Simulation summary

thorium ditelluride (P6̄2m) / r²SCAN+rVV10 / volume: 31.4 Å³ per atom
ZrSe₄ (P2₁/m) / r²SCAN+rVV10 / volume: 26.2 Å³ per atom
Hf₄S₅ (Amm2), spin-unpolarized / r²SCAN+rVV10 / volume: 18.4 Å³ per atom
Li₈Mn₃GeO₉ (Cm) / r²SCAN+U / volume: 10.7 Å³ per atom
magnesium telluride (R3̄m) / r²SCAN+rVV10 / volume: 40.3 Å³ per atom [expt.: MgTe (P63mc): volume = 33.00 Å³/atom (diffraction)]
HgAs2 (P-3m1) / r²SCAN+rVV10 / volume: 26.9 Å³ per atom
BiNi₂TiO₆ (Pnma) / r²SCAN+U+rVV10 / volume: 11.0 Å³ per atom
K₂RhO₃ (Immm) / r2SCAN meta-GGA / volume: 16.8 Å³ per atom
BiSc₃O₆ (R3̄m) / r²SCAN+rVV10 / volume: 12.6 Å³ per atom
2H-gold, spin-unpolarized / r²SCAN+rVV10 / volume: 17.2 Å³ per atom [expt.: Au (P63/mmc): volume = 17.77 Å³/atom (diffraction)]
Cu₂SnTaTe₅ (C2) / r²SCAN+rVV10 / volume: 31.5 Å³ per atom
BaMgP2 (Pnma) / r²SCAN+rVV10 / volume: 25.9 Å³ per atom
MgMn₇H₆ (Fm3̄m) / r2SCAN meta-GGA / volume: 9.1 Å³ per atom
CoGaGeO₅ (P1̄) / r²SCAN+U / volume: 10.0 Å³ per atom
ZnMn₄O₅ (I4̄) / HSE06 hybrid DFT / volume: 12.9 Å³ per atom
nickel monocarbide (R3̄m) / r²SCAN+rVV10 / volume: 8.9 Å³ per atom
Cs₃Mn₃GaAsF₉ (C222) / r2SCAN meta-GGA / volume: 16.9 Å³ per atom
CaMg(PO₄)F (C2/c) / r2SCAN meta-GGA / volume: 11.4 Å³ per atom
Sr₂Ta₂O₅(SO₄)₂ (Cmce) / r2SCAN meta-GGA / volume: 14.6 Å³ per atom
beryllium phosphide (P4̄2₁m) / SCAN / volume: 12.7 Å³ per atom
CuHf2O5 (P-1) / r2SCAN meta-GGA / volume: 11.5 Å³ per atom
Ag2Bi2O3 (Pm) / r²SCAN+rVV10 / volume: 17.6 Å³ per atom
Sc2NiPt (Fm-3m) / r2SCAN meta-GGA / volume: 16.7 Å³ per atom
Al₆O₈(O₂) (C2/m) / r²SCAN+rVV10 / volume: 9.2 Å³ per atom